DFT results

Calculations on the (001) face of RhCu₂ in I4/mmm (5.5-Å-thick slab) with DFT-PBE yield an E_surf of 1.5 J/m².
Calculations on PbSnI₄ in P2/m with PET-OMat-S+D3(BJ) (machine-learned potential) yield a cell volume per atom of 41 Å³ per atom.
Calculations on the (001) face of pseudobrookite-type magnesium dititanate (10.0-Å-thick slab) with DFT-r2SCAN yield an E_vac − E_VBM of 6.3 eV.
With DFT-PBEsol, we obtain for the (101) face of Ta₂Co in I4/mcm (3.8-Å-thick slab) a WF of 4.2 eV.
With DFT-PBEsol, we obtain for Rb at the Ba position in MgCu2-type BaRh₂ (on 1 of 8 sublattice sites) a N(E) within ~0.4 eV of EF of 1.491 states/eV per atom.
Experimentally, Al0.5Ga1.5O3 (alloy, monoclinic beta, C2/m) has a band gap of 5.15 eV (film, XPS energy loss onset). With PBE+D3, we obtain for ordered Al₀.₅Ga₁.₅O₃ in R3 a calculated max. energy gap near EF of 3.302 eV and a calculated energy gap between occupied and unoccupied states of 3.302 eV.
With DFT-PBEsol, we obtain for the (100) face of Sr₂HfZrO₆ in I4/m (5.7-Å-thick slab) an average nearest-neighbour interatomic distance of 2.080 Å, a geometric slab thickness excluding atomic radii of 4.745 Å and a min. internuclear distance of 1.917 Å.
With HSE06@PBE, we obtain for the (112̄0) face of ordered CdS₀.₅Se₀.₅ in R3m (4.2-Å-thick slab) an E_vac − E_VBM of 6.4 eV.
With DFT (LDA), we obtain for ordered WSe₁.₂₅Te₀.₇₅ in P3m1 a calculated max. energy gap near EF of 0.544 eV and a calculated energy gap between occupied and unoccupied states of 0.544 eV.
With DFT (LDA), we obtain for a neutral interstitial H atom in In₆PAs₅ in P3m1 (36-atom supercell, referenced to the pure elements) an E_f of 1.1 eV.
Calculations on a neutral Zr-on-Ta antisite defect (site 2 of 2) in ZrTa₄C₅ in R3̄m (40-atom supercell, referenced to the pure elements) with PET-MAD-S 1.6 (machine-learned potential) yield an E_f of -0.6 eV.
Calculations on NaAuPb in Fmmm with DFT-PBEsol yield a N(E) within ~0.2 eV of EF of 0.345 states/eV per atom.
With DFT-PBEsol, we obtain for a neutral native Mo interstitial in CdSiMoO₆ in P312 (27-atom supercell, referenced to the pure elements) (remark: doubtful) an E_f of 1.7 eV.
Calculations on a neutral native N interstitial in orthorhombic NaH₂N (simulation box of 32 atoms) with DFT-PBEsol yield a total magnetic moment per cell of 1 μB and a highest spin moment of any atom of 0.322 μB.
With DFT-PBEsol, we obtain for a (0001)-oriented slab of CrSn₂ (≈10 Å thick, Cr → Mo substitution at the outermost Cr sites) a N(E) within ~0.2 eV of EF of 0.758 states/eV per atom, a spin polarisation near the Fermi level of 0.12 % and a highest spin moment of any atom of 2.830 μB.
Calculations on a neutral Zr vacancy defect in ordered Hf₀.₅Zr₀.₅ in P6̄m2 (supercell of 36 atoms, under zirconium-rich conditions) with DFT-PBE (remark: doubtful: it includes the strain energy of another functional's geometry) yield an E_f of 1.8 eV.
With DFT-PBEsol, we obtain for the (001) face of PbCl2-type barium chloride (4.7-Å-thick slab) an E_surf of 0.2 J/m².
Calculations on ordered ZnSe₀.₅Te₀.₅ in P3m1 with DFT-PBEsol yield a unit-cell parameter a of 4.135 Å and a lattice parameter c of 6.796 Å.
Calculations on Be₅ZnO₆ in P31m with DFT (LDA) (remark: doubtful: it includes the strain energy of another functional's geometry) yield an excess enthalpy over a mechanical mixture of P63mc BeO and P63mc ZnO of 17.11 meV atom⁻¹.
Calculations on Zr₂SnGeO₈ in I4̄2m with revPBE yield a me* of 0.39 m_e.
Calculations on Ba₂SrZrSn₂O₉ in P3m1 with PBE0@PBE yield a calculated electronic band gap of 4.9 eV.
With DFT-PBEsol, we obtain for ordered CdS₀.₅Te₀.₅ in R3m a unit-cell parameter a of 4.339 Å and a lattice parameter c of 21.36 Å.
With HSE06@PBE, we obtain for a neutral Zr-on-Si antisite defect (site 1 of 2) in HfZrSi₂O₈ in I4̄m2 (simulation box of 36 atoms) a calculated max. energy gap near EF of 6.756 eV and a calculated energy gap between occupied and unoccupied states of 6.756 eV.
Calculations on Ti₂HfCN₂ in Immm with PET-MAD-S 1.6 (machine-learned potential) yield a Hill-averaged shear modulus GH of 164.4 GPa, a Young's modulus E in the Hill approximation of 403.2 GPa, a polycrystalline Poisson's ratio ν (Hill average) of 0.226, a longitudinal acoustic velocity (polycrystalline average) of 7.499 km/s, a transverse elastic wave velocity in the polycrystal of 4.461 km/s and a ΘD (elastic) of 671.0 K.
Calculations on TiPt₃SSe₇ in Pm with PBE+D3(BJ) yield a unit-cell parameter a of 6.239 Å, a unit-cell parameter b of 3.665 Å and a lattice parameter c of 10.59 Å.
Calculations on Ga₈AlInAs₁₀ in P4̄ with DFT-PBEsol yield a cell volume per atom of 23 Å³ per atom.
Calculations on a neutral N interstitial in LiHg in R-3m (32-atom cell) with DFT-PBEsol yield a largest displacement of a host atom of 0.790 Å.
With RPBE, we obtain for the (112̄0) face of α-germanium telluride (16.9-Å-thick slab) an E_vac − E_VBM of 4.6 eV.
Calculations on the (112̄0) face of ordered In₀.₅Ga₀.₅Te in R3̄m (4.2-Å-thick slab) with DFT-PBE yield an EA of 4.5 eV.
With DFT (LDA), we obtain for the (112̄0) face of ordered AlAs₀.₈Sb₀.₂ in R3m (8.2-Å-thick slab) (remark: doubtful: it includes the strain energy of another functional's geometry) an E_surf of 0.8 J/m².
Calculations on a nanosheet of tolbachite (copper(II) chloride) in C2/m (1 layer thick) with rSCAN yield an E_vac − E_VBM of 7.2 eV.
With Stillinger-Weber (force field), we obtain for ordered Hg₀.₆Zn₀.₄Te in Imm2 a bulk modulus of 47 GPa.